[PBE] tetragonal Hf5CuAu4 [P4/n, tetragonal]: calculated density = 15.09 g/cm3, atomization energy per atom = 5.24 eV atom⁻¹, DOS(EF) = 0.51 per eV per atom
[r2SCAN] BaCu2SiP3 [Ama2]: volume per atom = 19.4 Å³/atom
[r2SCAN] hexagonal Ti3VNi3 [P-6m2, hexagonal]: net magnetization = 0.00 μ_B/atom
[r2SCAN] rhombohedral Ni2ZrGa [R-3m, rhombohedral]: G-modulus = 42 GPa, Young's modulus of elasticity = 116 GPa
[r2SCAN] tetragonal LiSrTeF [P4/nmm, tetragonal]: volume per atom = 22.1 Å³/atom
[r2SCAN] orthorhombic Li2MnBi2 [Ibam, orthorhombic]: highest magnetic moment on any atom = 3.93 Bohr magnetons, saturation magnetization = 0.00 T, Fermi-level spin polarization magnitude = 0.0 %, min(E_non-FM) − EFM = -8 meV per magnetic atom
[HSE06] monoclinic NaSrCu2F7 [C2/c, monoclinic]: calculated bandgap energy = 4.19 eV
[r2SCAN] tetragonal Mn4Rh [I4/m, tetragonal]: net magnetization = 0.00 μ_B/atom
[r2SCAN+rVV10] orthorhombic Cs2MgAs2 [Ibam, orthorhombic]: net magnetization = 0.00 μ_B/atom
[an optimally tuned hybrid (PBE-based, with a spin-orbit correction)] monoclinic KCu3Te2 [C2/m, monoclinic]: calculated difference between the minimum direct gap and the fundamental gap with the optimally tuned hybrid functional = 0.03 eV
[G0W0 from r2SCAN (with r2SCAN's spin-orbit coupling added)] monoclinic bismuth telluride iodide [C2/m, monoclinic]: minimum vertical band gap from one-shot GW with spin-orbit coupling = 1.23 eV, calculated difference between the direct and fundamental band gaps (G0W0+SOC) = 0.16 eV
[r2SCAN+rVV10] rhombohedral AgCuF6 [R-3, rhombohedral]: calculated density = 5.14 g/cm3, atomization energy per atom = 2.98 eV atom⁻¹
[r2SCAN] β-gallia [C2/m, monoclinic]: net magnetization = 0.00 μ_B/atom
[HSE06] orthorhombic La2Se2S [Pnma, orthorhombic]: formation enthalpy = -2.34 eV atom⁻¹
[PBE] trigonal barium manganese niobate [P-3m1, trigonal]: highest magnetic moment on any atom = 4.07 Bohr magnetons, saturation magnetization = 0.00 T, min(E_non-FM) − EFM = -12 meV per magnetic atom; vs observed: ordered moment 4.91 μB (for Mn, 1.5 K, neutron powder diffraction), saturation moment per atom 0.3267 μB (polycrystal, in a saturating field, 1.5 K, dc magnetization up to 35 T)
[PBE] PbF2 [P63/mmc]: net magnetization = 0.00 μ_B/atom